Calculated properties

When CsLaTa2O6 in Fm-3m is calculated with optB88-vdW, the cell volume per atom is 13.7 Å³/atom.
We ran PBEsol on stannite-type Cu2HgSiTe4 and found that its cell volume per atom is 27.3 Å³/atom.
Experiment gives AgNiO2 (R-3m) a volume of 11.45 Å³/atom (diffraction). When AgNiO2 in C2/c is calculated with r2SCAN, the cell volume per atom is 11.4 Å³/atom.
When WTe2 in P-6m2 (biaxial ε_∥ = -0.5%, (0001) plane) is calculated with r2SCAN+rVV10, the cell volume per atom is 26.2 Å³/atom.
Experimentally, unstrained MgB4 (Pnma) has a volume of 9.04 Å³/atom (diffraction). We ran r2SCAN on MgB4 in Pnma (+2.4% biaxial strain in the (001) plane) and found that its cell volume per atom is 9.1 Å³/atom.
When Al3P2As in P3m1 is calculated with LDA, the cell volume per atom is 20.8 Å³/atom.
In experiments on Sr2Bi2O2Se3 (P21/c), the volume is 24.33 Å³/atom (295 K, diffraction). When Sr2Bi2O2Se3 in C2/m is calculated with PET-OMAD-S (machine-learned potential), the cell volume per atom is 23.9 Å³/atom.
We ran r2SCAN on SrCa3Zn2N2As2 in Pm and found that its cell volume per atom is 20.5 Å³/atom.
Experiment gives C6H10N22O4 (P-1) at ambient pressure a volume of 10.11 Å³/atom (173 K, diffraction). When C6H10N22O4 in P-1 (at 1.5 GPa) is calculated with LDA, the cell volume per atom is 8.5 Å³/atom.
We ran PBEsol on Hf6AlGaN2 in Amm2 and found that its cell volume per atom is 16.2 Å³/atom.
We ran r2SCAN on LuBiO4 in I41/amd and found that its cell volume per atom is 15.0 Å³/atom.
We ran r2SCAN on Ti5In in Cmmm (+1.5% axial strain in the [010] direction) and found that its cell volume per atom is 17.9 Å³/atom.
In the lab, Fe (Fm-3m) shows a volume of 11.58 Å³/atom (diffraction). When Fe in Fm-3m is calculated with r2SCAN-L (remark: doubtful: the cell isn't fully relaxed), the cell volume per atom is 10.5 Å³/atom.
We ran sX-LDA on LaPdAs in P-6m2 and found that its cell volume per atom is 21.5 Å³/atom.
As measured, unstrained GeO2 (P3221) has a volume of 13.53 Å³/atom (diffraction). When hexagonal GeO2 (-0.75% axial strain in the [1-100] direction) is calculated with HSE06, the cell volume per atom is 14.0 Å³/atom.
When ScGaAl2N4 in C2/m is calculated with r2SCAN, the cell volume per atom is 9.4 Å³/atom.
We ran HSE06 on CoPS in P21/c and found that its cell volume per atom is 13.3 Å³/atom.
When Ir3Fe3Pd in Cmcm (P = 3 GPa) is calculated with PBEsol, the cell volume per atom is 12.8 Å³/atom.
When W5TiN6 in P3m1 is calculated with MACE-MPA-0 (machine-learned potential), the cell volume per atom is 11.8 Å³/atom.
We ran PET-OMat-S (machine-learned potential) on TaNb3AsP3 in Cm and found that its cell volume per atom is 16.5 Å³/atom.
We ran SevenNet-0 (machine-learned potential) on Fe3Pt12Cu in P4/mmm (remark: not the ground state) and found that its cell volume per atom is 14.6 Å³/atom.
When ScZrCoSi2 in C2/m is calculated with PBEsol, the cell volume per atom is 15.5 Å³/atom.
We ran PET-OMat-S (machine-learned potential) on SnBe3S3Se in Pmm2 and found that its cell volume per atom is 18.7 Å³/atom.
When Ta2Co2AlAs in Fdd2 is calculated with PBEsol, the cell volume per atom is 15.2 Å³/atom.